DFT results

- ordered Sc0.2Ga0.4Al0.4N (R3m), (0001) biaxial strain, ε = +1%: TASK calculated smallest direct gap 3.724 eV
- ordered Hf0.5Ti0.5SiS4 (I-4m2), -2.25% uniaxial strain parallel to [100]: hybrid DFT (HSE06) calculated smallest direct gap 2.067 eV
- WSnO4 (Pnna): DD-RSH-CAM calculated smallest direct gap 2.734 eV [experiment: WSnO4 (β, cubic, P213): band gap = 2.6 eV]
- ZnAl2HfO6 (R3): GW (G0W0 from HSE06) calculated smallest direct gap 6.925 eV
- alpha-N (Pa-3), at 3 GPa: DFT (LDA) calculated smallest direct gap 6.366 eV [experiment: N2 (Pa-3): optical gap = 8.5 eV (film, 6 K, VUV absorption)]
- RbZn2BO3Cl2 (R32), pressurized to 1.5 GPa: LMBJ calculated smallest direct gap 7.084 eV
- PbGe3Si2N8 (R-3m): DD-r2SCANH calculated smallest direct gap 2.179 eV
- MgCdZnO3 (Imm2): hybrid DFT (HSE06) calculated smallest direct gap 2.284 eV
- cristobalite-type aluminium orthophosphate (I-4), (001)-plane biaxial strain: -3%, cell clamped out of plane: B1WC calculated smallest direct gap 7.691 eV, strain energy 4.533 meV per atom, direction-averaged in-plane stress σ_ip (positive for tension) -1.248 GPa
- 1T-HfSe2 (P-3m1), +0.5% uniaxial strain along [0001]: TPSSh calculated smallest direct gap 2.075 eV [experiment: unstrained HfSe2 (1T, P-3m1): smallest direct gap = 2.02 eV (reflectivity)]
- ordered Sn0.125Si0.875 (Amm2): SCAN0 calculated smallest direct gap 1.641 eV
- BeCdO2 (I-42d), pressurized to 3 GPa: r2SCAN+D3(BJ)-ATM calculated smallest direct gap 2.085 eV
- AlBP2 (P-4m2), -1.5% uniaxial deformation along [110], cell otherwise fixed: DFT-PBEsol calculated smallest direct gap 0.532 eV
- InPO4 (I-4): hybrid DFT (HSE06) calculated smallest direct gap 5.679 eV
- GaAl3AsSb3 (P3m1), +2.4% uniaxial strain along [0001], other dimensions held: revM06 calculated smallest direct gap 1.594 eV, strain energy 4.983 meV per atom, applied uniaxial stress (σ > 0 for tension) 2.800 GPa
- Fr2PdH6 (Fm-3m), pressurized to 3 GPa: hybrid DFT (HSE06) calculated smallest direct gap 4.184 eV
- Cs2HgPbS4 (C2): hybrid DFT (HSE06) calculated smallest direct gap 2.087 eV
- Sr2AgO2I (R-3m), in the Sr2AgO2Br lattice: LAK calculated smallest direct gap 3.277 eV
- cubic boron monoarsenide, +2% uniaxial strain parallel to [001]: GFN1-xTB (tight binding) calculated smallest direct gap 3.337 eV [experiment: unstrained BAs (F-43m): smallest direct gap = 4.12 eV (298 K, ellipsometry)]
- Cu2CdGeSe3Te (Cm), +1% uniaxial deformation along [010], cell otherwise fixed: hybrid DFT (HSE06) calculated smallest direct gap 0.798 eV, strain energy 0.749 meV per atom, applied uniaxial stress (σ > 0 for tension) 0.964 GPa
- ordered Cd0.5Hg0.25Zn0.25S (Pmm2): hybrid DFT (HSE06) calculated smallest direct gap 1.734 eV
- Cu2CdIn2Se3S2 (Cm): evGW0@r2SCAN calculated smallest direct gap 0.430 eV
- ordered Cd0.75Zn0.25Se (P3m1), in the Cd3ZnS4 lattice: hybrid DFT (HSE06) calculated smallest direct gap 1.973 eV
- α-cristobalite germanium(IV) oxide (P41212): DFT-PBEsol calculated smallest direct gap 3.376 eV [experiment: GeO2 (rutile, P42/mnm): band gap = 4.68 eV]